With r²SCAN, we obtain for ordered InAs₀.₈Sb₀.₂ (space group I4̄) (remark: doubtful: the gap is so narrow that the bands may be crossed or inverted) a calculated minimum direct energy gap of 0.036 eV.

With HSE, we obtain for SnMgO₃ (space group P2₁/m) (-0.8% [010] uniaxial strain) a calculated minimum direct energy gap of 4.246 eV, an E(ε) − E(0) of 0.597 meV per atom and a uniaxial normal stress (compression negative) of -1.843 GPa.

Calculations on SnPdLuLi (space group F4̄3m) with SG4 yield a calculated minimum direct energy gap of 0.963 eV.

With HSE, we obtain for ZnPb₂Se₃ (space group Cc) a calculated minimum direct energy gap of 2.003 eV.

Calculations on wurtz-stannite CdAg₂SiS₄ ([010]–[100] shear strain: +1.2%) with HSE yield a calculated minimum direct energy gap of 2.212 eV, an E(ε) − E(0) of 0.163 meV per atom and a τ of 0.191 GPa. Experimentally, unstrained CdAg2SiS4 (Pmn21) has a band gap of 2.56 eV (powder, diffuse reflectance).

With HISS, we obtain for wolframite TaInO₄ (space group P2/c) (+0.5% [010] uniaxial strain) a calculated minimum direct energy gap of 6.428 eV.

With HSE03, we obtain for ordered Cd₀.₅Zn₀.₅S (space group Pmn2₁) a calculated minimum direct energy gap of 2.387 eV.

With HSE, we obtain for Nb₂Ba₂O₇ (space group C2/m) (P = 8 GPa) a calculated minimum direct energy gap of 5.072 eV.

With HSE, we obtain for KHCl₂ (space group R3̄m) a calculated minimum direct energy gap of 6.676 eV.

Calculations on Cd₄SSe₂Te (space group P4̄m2) with PBE0 yield a calculated minimum direct energy gap of 2.053 eV.

With DSH, we obtain for AuCaO₂ (space group C2/m) (same cell size and shape as SrAuO₂) a calculated minimum direct energy gap of 3.118 eV.

With HSE, we obtain for B₂NP (space group R3m) a calculated minimum direct energy gap of 2.384 eV.

With LDA+U, we obtain for TiMg₆O₈ (space group Fm3̄m) a calculated minimum direct energy gap of 4.163 eV.

Calculations on YTaO4 (space group I-4m2) with DD-r2SCANH yield a calculated minimum direct energy gap of 5.593 eV. Experiment gives YTaO4 (C2/c) a band gap of 5.0 eV (transmittance).

Calculations on Hf3Ti2SSe9 (space group P3m1) with HSE yield a calculated minimum direct energy gap of 0.814 eV.

Calculations on ZnGaInO₄ (space group R3m) (P = 4 GPa) with DSH yield a calculated minimum direct energy gap of 4.268 eV. Measurements on ZnGaInO4 (R-3m) at ambient pressure find a band gap of 3.27 eV (powder, optical gap).